Calculated properties

Crystal	Symmetry	Case	Functional	Mean atomic volume [Å³ per atom]	experiment
Hg₂MgSe₂Te	Imm2, no. 44	-	HSE06 hybrid DFT	30.5	-
Sr₂OIBr	Ima2, no. 46	-1.5% isotropic strain within the (100) plane	vdW-DF-cx	28.7	-
ScNaF4	P4/mmm	-	r2SCAN meta-GGA	11.5	ScNaF4 (P31): volume = 12.50 Å³/atom (293 K, diffraction)
Rh₃Nb	Pm3̄m, no. 221	-	r2SCAN meta-GGA	14.4	volume = 14.43 Å³/atom (diffraction)
AgLaMg₄	P4/mmm, no. 123	-	HISS	24.2	-
ordered CdSe₀.₅Te₀.₅	Pmm2, no. 25	-	BEEF-vdW	33.8	-
AlZnLa	Imma, no. 74	-	SCAN+rVV10	21.2	-
Hf₄N	Cmmm, no. 65	-	r2SCAN+rVV10	18.4	-